Calculated properties

PbHgSSe (space group R3m) by rev-vdW-DF2 => calculated minimum direct band gap 0.715 eV
Ag5CuSn2 (space group Pmm2) by PBE => formation enthalpy 0.01 eV/atom
ilmenite-type MnSnO3 (space group R-3), -0.75% biaxial strain in the (0001) plane by r²SCAN => largest single-site spin moment (m$_{max}$) 4.526 μB, strain energy 1.461 meV atom⁻¹, average in-plane stress (tensile positive) -2.449 GPa
Ga$_{3}$AlN$_{4}$ (space group P-43m), -0.5% uniaxial strain along [111] by PBEsol => lowest optical phonon frequency at Γ (imaginary shown as negative) 189.1 1/cm, average ε$_{∞}$ 5.499, directionally averaged long-wavelength refractive index 2.345, birefringence (n$_{e}$ − n$_{o}$) -0.008
Nb$_{4}$RuAlC$_{2}$ (space group P-3m1) by PET-OMAD-S (machine-learned potential) => C$_{44}$ 69.82 GPa, polycrystalline Poisson's ratio ν (Hill average) 0.294, polycrystalline longitudinal sound velocity 6.424 km s⁻¹, S-wave velocity of the polycrystalline material 3.468 km s⁻¹, Debye temperature from elastic constants 479.0 K
Al$_{2}$Ga$_{6}$Te$_{3}$Se$_{3}$S$_{2}$ (space group Pm), at 6 GPa by MACE-MPA-0+D3(BJ) (machine-learned potential) => cell volume per atom 22.4 Å3/atom
fcc cobalt metal by r²SCAN => cell volume per atom 10.8 Å3/atom [observed: volume = 11.13 Å³/atom (diffraction)]
Cu2AlGaS4 (space group I-4), -3% biaxial strain in the (001) plane by PBE (remark: without LO-TO splitting) => maximum zone-center phonon frequency (no LO-TO splitting) 436 1/cm
CsPbF3 (space group I4/mcm) by r²SCAN+D3(BJ) (remark: doubtful: it includes the strain energy of another functional's geometry) => formation enthalpy -2.71 eV/atom
GeSiO$_{4}$ (space group Cmmm) by TPSS => compression modulus 265 GPa
HfSiC$_{2}$ (space group R3m) by HSE06 => calculated band-gap energy 2.01 eV
PbGe (space group P3m1) by MACE-MPA-0 (machine-learned potential) => cell volume per atom 28.9 Å3/atom
PtBi2 (space group P31m), +2.4% biaxial strain in the (0001) plane by PBEsol => near-Fermi-level density of states (DOS, window half-width ≈ 0.2 eV) 0.494 states/eV per atom
orthorhombic platinum monosilicide, +2% uniaxial strain along [001] by PBEsol => near-Fermi-level density of states (DOS, window half-width ≈ 0.2 eV) 0.249 states/eV per atom, strain energy 3.697 meV atom⁻¹, longitudinal stress in uniaxial tension (+) or compression (−) 3.783 GPa
antifluorite Na2S (space group Fm-3m) by PBE => lowest optical phonon frequency at Γ (imaginary shown as negative) 181.8 1/cm, average ε$_{∞}$ 3.485
Li4CaSe2I2 (space group P4/mmm) by MACE-MPA-0 (machine-learned potential) => compression modulus 20 GPa